Bi<sub>2</sub>O<sub>3</sub> (bismuth(III) oxide) (Pbcn), Ge-on-Bi substitution, dopant: Ge, 12.5% by r²SCAN -> lattice constant a 11.31 Å, lattice constant b 5.638 Å, lattice constant c 5.527 Å, mean distance from the doped site to its 5 nearest neighbours 1.861 Å, change in volume per atom -0.475 %
Na3MoCl6 (P-31c), V substituting for Mo, 1 in 4 by r²SCAN -> lattice constant a 6.838 Å, lattice constant c 12.24 Å, mean distance from the doped site to its 6 nearest neighbours 2.402 Å, change in volume per atom -0.646 %
Ge<sub>2</sub>Sn<sub>3</sub> (C2), As-on-Sn substitution (site 1 of 6), 1/18 substitution by r²SCAN -> lattice constant a 6.211 Å, lattice constant b 31.03 Å, lattice constant c 4.401 Å, mean distance from the doped site to its 4 nearest neighbours 2.642 Å, change in volume per atom -0.633 %
Ce<sub>2</sub>N<sub>2</sub>Se (P-3m1) by HSE -> lattice constant a 3.900 Å, lattice constant c 6.915 Å, density 7.058 g/cm³, mean distance to the nearest neighbour 2.405 Å, shortest distance between two atoms 2.242 Å [measured: c = 7.048 Å (single crystal, single-crystal X-ray diffraction)]
RhBi2 (P-1) by r²SCAN -> lattice constant a 6.902 Å, lattice constant b 7.110 Å, lattice constant c 7.129 Å [measured: a = 6.743, b = 7.03, c = 7.067 Å (295 K, X-ray diffraction, on the paper's own axes)]
Ag<sub>3</sub>In (P6<sub>3</sub>/mmc), Pb-on-In substitution, 1/6 substitution by r²SCAN -> lattice constant a 5.977 Å, lattice constant c 4.816 Å, mean distance from the doped site to its 12 nearest neighbours 3.031 Å, change in volume per atom 1.592 %
Pt3In2 (P63/mmc), Re substituting for Pt, 1 in 24 by r²SCAN -> lattice constant a 5.605 Å, lattice constant c 13.87 Å, mean distance from the doped site to its 11 nearest neighbours 2.818 Å, change in volume per atom 0.032 %
Sr2AuZn4Sn3 (C222), Ag substituting for Zn (site 2 of 3), 1 in 12 by r²SCAN -> lattice constant a 6.376 Å, lattice constant b 6.396 Å, lattice constant c 11.37 Å, mean distance from the doped site to its 4 nearest neighbours 2.790 Å, change in volume per atom 0.641 %
As<sub>2</sub>GeTe<sub>4</sub> (R-3m), C-on-As substitution, 1/8 substitution by r²SCAN+rVV10 -> lattice constant a 4.071 Å, lattice constant c 40.45 Å, mean distance from the doped site to its 6 nearest neighbours 3.002 Å, change in volume per atom -0.823 %
Ag2Cu (P3m1) by r²SCAN -> lattice constant a 2.826 Å, lattice constant c 20.14 Å
As<sub>3</sub>Ga<sub>7</sub>NP<sub>3</sub> (Cm), Sb-on-P substitution (site 2 of 3), 1/9 substitution by r²SCAN -> lattice constant a 6.693 Å, lattice constant b 3.865 Å, lattice constant c 22.16 Å, mean distance from the doped site to its 4 nearest neighbours 2.561 Å, change in volume per atom 1.847 %
Y3ScAg2 (P4/mmm) by r²SCAN -> lattice constant a 3.601 Å, lattice constant c 11.84 Å, density 5.704 g/cm³, mean distance to the nearest neighbour 3.175 Å, shortest distance between two atoms 3.124 Å
Sb<sub>2</sub>SiV<sub>4</sub> (C2/c) by r²SCAN -> lattice constant a 10.90 Å, lattice constant b 9.856 Å, lattice constant c 4.648 Å
In<sub>8</sub>Sn<sub>3</sub>Sr<sub>3</sub> (C2/m) by GGA-PBEsol -> lattice constant a 14.97 Å, lattice constant b 11.16 Å, lattice constant c 4.982 Å
Nb5Te (C2/m) by r²SCAN -> lattice constant a 4.592 Å, lattice constant b 13.76 Å, lattice constant c 3.512 Å
CaF<sub>8</sub>HfLi<sub>2</sub> (I-4), O-on-F substitution (next to 1 Hf and 1 Li), 1/32 substitution by HSE -> lattice constant a 5.125 Å, lattice constant c 10.54 Å, mean distance from the doped site to its 2 nearest neighbours 2.027 Å, change in volume per atom 0.349 %
Ruddlesden–Popper Sr3Ti2O7 (I4/mmm), Ag substituting for Ti, 10% Ag by GGA-PBEsol -> lattice constant a 3.905 Å, lattice constant c 20.18 Å, mean distance from the doped site to its 6 nearest neighbours 2.026 Å, change in volume per atom 0.797 %
FeK<sub>2</sub>O<sub>4</sub>Tl (I-4), Pb-on-Fe substitution, 1/4 substitution by r²SCAN (remark: not the ground state) -> lattice constant a 5.992 Å, lattice constant c 8.008 Å, mean distance from the doped site to its 4 nearest neighbours 2.159 Å, change in volume per atom 4.324 %
FeB<sub>4</sub> (iron tetraboride) (P6<sub>3</sub>/mmc), Ga-on-B substitution (7-fold site), 1/32 substitution by GGA-PBEsol -> lattice constant a 2.896 Å, lattice constant c 10.05 Å, mean distance from the doped site to its 7 nearest neighbours 2.119 Å, change in volume per atom 4.014 %
CsCuS (Cmcm), Se substituting for S, 1 in 12 by HSE -> lattice constant a 5.379 Å, lattice constant b 14.99 Å, lattice constant c 5.204 Å, mean distance from the doped site to its 2 nearest neighbours 2.277 Å, change in volume per atom 0.777 %
CuFe<sub>3</sub>Rh<sub>4</sub> (P4/mmm), Mn-on-Cu substitution, 1/4 substitution by GGA-PBEsol -> lattice constant a 4.192 Å, lattice constant c 5.901 Å, mean distance from the doped site to its 8 nearest neighbours 2.553 Å, change in volume per atom 0.547 %
PbSb2O6-type manganese antimonate, Bi-on-Sb substitution, dopant: Bi, 16.7% by HSE -> lattice constant a 5.247 Å, lattice constant c 4.683 Å, mean distance from the doped site to its 6 nearest neighbours 2.083 Å, change in volume per atom 1.536 %
L21 Ag<sub>2</sub>InSc by r²SCAN -> lattice constant a 6.739 Å [measured: a = 6.72 Å]
FeBi2O6 (P42/mnm), Sn substituting for Bi, 1 in 8 by GGA-PBEsol -> lattice constant a 4.833 Å, lattice constant c 9.704 Å, mean distance from the doped site to its 6 nearest neighbours 2.105 Å, change in volume per atom -1.947 %
Al<sub>3</sub>Co<sub>4</sub>Ti<sub>2</sub> (P-3m1) by r²SCAN -> lattice constant a 4.156 Å, lattice constant c 7.695 Å
HfMg<sub>2</sub>O<sub>4</sub> (C2/m) by HSE -> lattice constant a 10.99 Å, lattice constant b 3.304 Å, lattice constant c 5.133 Å, density 5.408 g/cm³, mean distance to the nearest neighbour 1.978 Å, β of the conventional cell 106.4 °
O<sub>6</sub>ScY<sub>3</sub> (R-3), In-on-Y substitution, 1/12 substitution by HSE -> lattice constant a 9.394 Å, lattice constant c 10.93 Å, mean distance from the doped site to its 6 nearest neighbours 2.229 Å, change in volume per atom -0.722 %
CoO<sub>4</sub>Pt (I4<sub>1</sub>md), Fe-on-Co substitution, 1/4 substitution by r²SCAN -> lattice constant a 6.275 Å, lattice constant c 6.041 Å, mean distance from the doped site to its 6 nearest neighbours 1.932 Å, change in volume per atom 2.062 %
AuNi, (001)-cut slab, ~14 Å thick by GGA-PBEsol -> lattice constant a 2.818 Å, mean distance to the nearest neighbour 2.508 Å, height between the outermost atoms 11.65 Å
B<sub>4</sub>FeNb (P6/mmm), Cr-on-Fe substitution, 1/4 substitution by GGA-PBEsol -> lattice constant a 3.070 Å, lattice constant c 5.960 Å, mean distance from the doped site to its 12 nearest neighbours 2.232 Å, change in volume per atom 1.696 %
Co<sub>4</sub>Ge<sub>4</sub>Hf<sub>3</sub> (C2/m) by r²SCAN -> lattice constant a 7.590 Å, lattice constant b 12.78 Å, lattice constant c 3.792 Å
chalcopyrite cadmium germanium arsenide (I-42d), Cu-on-Cd substitution, dopant: Cu, 25% by r²SCAN -> lattice constant a 5.871 Å, lattice constant c 11.26 Å, mean distance from the doped site to its 4 nearest neighbours 2.403 Å, change in volume per atom -4.162 %